Computed values

ZrTiO4 (zirconium titanate) [P2/c, no. 13]; HSE; computed band gap 4.4 eV; vs experimental value: ZrTiO4 (alloy, Pbcn): band gap 3.65 eV (diffuse reflectance at room temperature)
hexagonal tungsten disilicide (0001) [P6_422, no. 181], 8.9 Å slab; GGA-PBE; surface energy 1.9 J/m²
CoAs [Pnma], Ga substituting for As, 1 in 16; GGA-PBE; lattice constant a 5.264 Å; lattice constant b 3.489 Å; lattice constant c 5.841 Å; mean distance from the doped site to its 6 nearest neighbours 2.475 Å; change in volume per atom -0.436 %
WReB [Fmmm, no. 69]; GGA-PBE; density of states within about 0.2 eV of the Fermi level 0.555 states/eV per atom